First-principles data

According to rSCAN, Rh5Ge (space group C2/m) has a N(E) within ~0.2 eV of E_F of 1.130 states/eV per atom.
At the DFT (r2SCAN) level, Ba2In7Sn (space group P-4m2) (at 2 GPa) (remark: doubtful) shows a N(E) within ~0.2 eV of E_F of 0.245 states/eV per atom.
According to SCAN+rVV10, fluorite-type AuIn2 (-1.5% uniaxial strain along [111]) has a cell volume per atom of 22 Å³ per atom. In the lab, unstrained AuIn2 (Fm-3m) shows a volume of 22.91 Å³/atom (diffraction).
At the DFT (PBEsol) level, RhAgPtNiAl4 (space group Pmmm) shows a cell volume per atom of 14 Å³ per atom.
According to PBEsol+DMFT, Hf7Mo (space group P4/mmm) has a highest long-lived on-site d-electron moment in the paramagnetic (PM) phase of 0.127 μ_B, a max. d-shell μ_inst of 1.753 μ_B and a quasiparticle mass enhancement factor m*/m_b of 1.013.
At the DFT (PBEsol) level, monoclinic LaTaO4 (space group P21/c) shows a cell volume per atom of 13 Å³ per atom. As measured, LaTaO4 (P21/c) has a volume of 13.59 Å³/atom (diffraction).
According to evGW0@r²SCAN, AgInTe2 (space group Pna21) has a theoretical E_gap of 0.7 eV. In experiments on AgInTe2 (I-42d), the band gap is 1.03 eV.
According to PBEsol+DMFT, Al4CrFe5 (space group P4/mmm) (+1.5% uniaxial strain along [001]) has a highest long-lived on-site d-electron moment in the paramagnetic (PM) phase of 0.593 μ_B, a max. d-shell μ_inst of 2.007 μ_B and a quasiparticle mass enhancement factor m*/m_b of 1.655.
At the LDA (VWN) level, CoCuTi (space group I4mm) shows a total magnetic moment per atom of 0.1 μB/atom.
According to PBEsol+SOC, ReNiSn (space group F-43m) has a N(E) within ~0.2 eV of E_F of 1.220 states/eV per atom, a largest atomic spin magnetic moment of 1.343 μ_B and a largest absolute orbital contribution to an atom's magnetic moment of 0.040 μ_B.
At the DFT (r2SCAN) level, CaLa2MgO5 (space group Immm) shows a cell volume per atom of 15 Å³ per atom.
According to hybrid DFT (HSE06), HgK2SiTe4 (space group I-42m) (+1.5% uniaxial strain along [001], other dimensions held) has a CBM effective mass of 0.36 m_0.
According to r²SCAN+D3(BJ)-ATM, Ga7Ti (space group Fm-3m) (on the lattice of TiAl7) has a N(E) within ~0.2 eV of E_F of 0.471 states/eV per atom.
According to DD-r²SCANH, AgH4Li3Se4 (space group P2) has a theoretical min. direct gap of 4.348 eV.
According to MGGAC, RhSn2 (space group I4/mcm) (-1% biaxial strain in the (110) plane) has a N(E) within ~0.2 eV of E_F of 0.359 states/eV per atom.
At the DFT (r2SCAN) level, GeMgN2 (space group R-3m) (on the lattice of MnGeN2) shows a N(E) within ~0.4 eV of E_F of 0.439 states/eV per atom.
According to optB86b-vdW, NiPb4 (space group P3121) has a N(E) within ~0.4 eV of E_F of 0.534 states/eV per atom.
According to PBEsol+DMFT, Fe2Pt2PdNi2 (space group C2/m) (-0.5% uniaxial strain along [001]) has a highest long-lived on-site d-electron moment in the paramagnetic (PM) phase of 2.570 μ_B and a max. d-shell μ_inst of 2.800 μ_B.
At the DFT (PBEsol) level, Ag2CdSnSe3Te (space group Ama2) shows a N(E) within ~0.4 eV of E_F of 0.321 states/eV per atom and a ΔE vs. Cm order of 43.55 meV/atom.
At the AM05 level, InO2Sb (space group R-3m) shows a cell volume per atom of 16 Å³ per atom.
According to DFT (PBEsol), GaO4Ta (space group Immm) has an orientationally averaged electronic relative permittivity ε_r,∞ of 5.361 and a static refractive index n(0) averaged over directions of 2.316.
At the DFT (PBEsol) level, Hf2OTi (space group Cc) (on the lattice of Hf2ZrO) shows a Debye temperature derived from elastic moduli of 305.3 K.
At the DFT (r2SCAN) level, Mg2N3Nb (space group Cmce) shows a directional harmonic mean hole mass ⟨1/m_h*⟩⁻¹ of 1.404 m_0.
At the DFT (PBEsol) level, Ag3Al4 (space group R-3m) (remark: doubtful: the k-mesh, or the interpolation on it, may be too coarse) shows a N(E) within ~0.2 eV of E_F of 0.337 states/eV per atom.